Computed values

FePd6Ni2 [Fmmm, orthorhombic] | PBEsol | cell length a 3.821 Å | cell length b 11.01 Å | c lattice constant 11.45 Å | mass density 11.19 g/cc | average nearest-neighbour interatomic distance 2.578 Å | minimum first-shell distance around Pd 2.574 Å
Nb4O5 [P42/nmc, tetragonal] | r2SCAN | cell length a 6.661 Å | c lattice constant 4.810 Å | mass density 7.028 g/cc | average nearest-neighbour interatomic distance 2.095 Å | minimum first-shell distance around O 2.081 Å | longest O bond length in the first coordination shell 2.203 Å; vs experiment: a = 6.651, c = 4.814 Å (diffraction)